First-principles data

Task: estimate the SevenNet-l3i5 (machine-learned potential) result for Al2O3 (space group R3m) (-0.75% biaxial strain in the (0001) plane) (remark: without LO-TO splitting).
Answer: top optical phonon 844 cm-1
In the lab, unstrained Al2O3 (corundum, R-3c) shows a highest zone-centre phonon of 751 cm⁻¹ (ceramic, Raman backscattering).

Task: estimate the GFN1-xTB (tight binding) result for TiS (space group P-6m2) (-2% uniaxial strain along [0001]) (remark: without LO-TO splitting).
Answer: top optical phonon 298 cm-1

Task: estimate the SevenNet-l3i5 (machine-learned potential) result for gamma-titanium aluminide (space group P4/mmm, No. 123) (remark: without LO-TO splitting).
Answer: top optical phonon 315 cm-1

Q: What does DFT (PBEsol) give for NaBiZr2O6 (space group R3, No. 146) (remark: without LO-TO splitting)?
A: The top optical phonon is 762 cm-1.

Q: What does SevenNet-0 (machine-learned potential) give for W3MoO12 (space group P4) (remark: without LO-TO splitting)?
A: The top optical phonon is 1049 cm-1.

Task: estimate the DFT (PBEsol) result for MoRu (space group P-6m2) (-3.6% biaxial strain in the (0001) plane, other dimensions held) (remark: without LO-TO splitting).
Answer: top optical phonon 202 cm-1

Q: What does PET-OMat-S+D3(BJ) (machine-learned potential) give for MoSeTe (space group R3m, No. 160) ([1-100], [11-20] shear strain component = +4.5%) (remark: without LO-TO splitting)?
A: The top optical phonon is 320 cm-1.

Q: What does DFT (PBEsol) give for chalcopyrite-type zinc tin antimonide (remark: without LO-TO splitting)?
A: The top optical phonon is 202 cm-1.

Task: estimate the MACE-MPA-0 (machine-learned potential) result for SnSi3C2Ge2 (space group Pmm2, No. 25) (remark: doubtful: it relaxed to a cell whose proportions differ from the given one's by over 8%; without LO-TO splitting).
Answer: top optical phonon 581 cm-1

Q: What does DFT (PBE) give for Al2Mo (space group Fm-3m, No. 225) (remark: without LO-TO splitting)?
A: The top optical phonon is 271 cm-1.

Task: estimate the GFN1-xTB (tight binding) result for zinc-blende gallium phosphide (remark: without LO-TO splitting).
Answer: top optical phonon 300 cm-1
Experimentally, it has a highest zone-centre phonon of 366 cm⁻¹ (300 K, infrared reflectivity).

Task: estimate the DFT (PBE) result for cubic indium phosphide (space group F-43m, No. 216) (remark: without LO-TO splitting).
Answer: top optical phonon 290 cm-1
In the lab, InP (F-43m) shows a highest zone-centre phonon of 302 cm⁻¹ (zinc blende, confocal micro-Raman).